At the MACE-MPA-0 (machine-learned potential) level, AgAlSSe [Cc, no. 9] ((010) biaxial strain, ε = -1.5%) shows an energy relative to the unstrained cell of 2.562 meV/atom and a mean in-plane stress, positive in tension of -1.148 GPa.
According to MACE-MPA-0 (machine-learned potential), CoNi2Si6 [Immm, no. 71] ((001) biaxial strain, ε = -0.5%) has a volume of 13.2 Å³ per atom.
According to DFT-PBEsol, Nb5MoC3P3 [P3m1, no. 156] has a density of states within about 0.4 eV of the Fermi level of 0.529 states/eV per atom.
According to DFT-PBE, Y2GeSiO7 [Cm, no. 8] (uniaxial strain ε = -1.5% along [001]) has a theoretical smallest direct gap of 4.381 eV.
At the GFN1-xTB (tight binding) level, AlW7 [P2/m] (remark: without LO-TO splitting) shows a highest zone-center phonon of 279 cm⁻¹.
At the DFT-PBEsol level, GeSi2N4 [I-42d, no. 122] shows a theoretical smallest direct gap of 3.193 eV.
At the MACE-MPA-0+D3(BJ) (machine-learned potential) level, YPtBi [F-43m, no. 216] (uniaxial strain ε = +0.8% along [001]) (remark: without LO-TO splitting) shows a highest zone-center phonon of 157 cm⁻¹.
At the DFT-PBEsol level, Mo3CrN4 [P-6m2] (+1.6% biaxial strain in the (0001) plane) shows a density of states within about 0.2 eV of the Fermi level of 0.535 states/eV per atom, an energy relative to the unstrained cell of 10.77 meV/atom and a mean in-plane stress, positive in tension of 10.92 GPa.
According to DFT-PBEsol, monoclinic NaOH [P21/m] (+1.5% uniaxial strain along [010]) has a volume of 10.6 Å³ per atom. As measured, unstrained NaOH (P21/m) has a volume of 10.98 Å³/atom (diffraction).
According to DFT-PBEsol, LiCuB2C2 [P-3m1] (remark: doubtful) has a lattice constant c of 7.162 Å.
At the DFT-PBEsol level, Zr2AlN [P63/mmc] shows a volume of 16.1 Å³ per atom.
At the rev-vdW-DF2 level, B2NP [P-6m2] shows a shear modulus (Hill average) of 43.71 GPa, a Young's modulus (Hill average) of 113.1 GPa, an elastic constant C11 of 438.1 GPa, an elastic constant C12 of 229.1 GPa, an elastic constant C13 of 0.25 GPa and an elastic constant C33 of 33.18 GPa.
At the DFT-PBEsol level, ordered Cs0.5Na0.5Cl [Cmcm, no. 63] shows a theoretical band gap of 4.70 eV.
According to DFT-PBEsol, GeTaCSn [P3m1, no. 156] (3 GPa) has a change in volume of -2.884 %.
At the PBE0+D3(BJ)-ATM level, ordered Hf0.5Zr0.5Se2 [P-4m2, no. 115] shows a theoretical band gap of 1.67 eV.
At the DFT-PBE level, Ti2Pt2SiGe [P-4m2, no. 115] ((001) biaxial strain, ε = -1.6%) shows a hole mass (harmonic mean over directions) of 0.691 m_e, an energy relative to the unstrained cell of 5.378 meV/atom and a mean in-plane stress, positive in tension of -3.020 GPa.